First-principles data

Ca3TeO6 [R-3] by DFT (PBEsol) -> volume 13 Å3/atom
LaPd2Ga2 [P4/nmm] by r2SCAN meta-GGA -> volume 20 Å3/atom
MgHg2 [I4/mmm] by DFT (PBEsol) -> volume 21 Å3/atom; vs experiment: volume 21.60 Å³/atom (diffraction)
Eu₇Er₈YTe₁₆ [R3̄m] by r²SCAN+rVV10 -> volume 30 Å3/atom
Ca3GeN3 [R-3] by r²SCANh -> volume 16 Å3/atom
Li₂B [P3̄m1] by r2SCAN meta-GGA -> volume 15 Å3/atom
Y₂Co₁₂P₇ [P6̄] by r2SCAN meta-GGA -> volume 12 Å3/atom
Bi₃AsTe₃ [P2₁/m] by r²SCAN+rVV10 -> volume 33 Å3/atom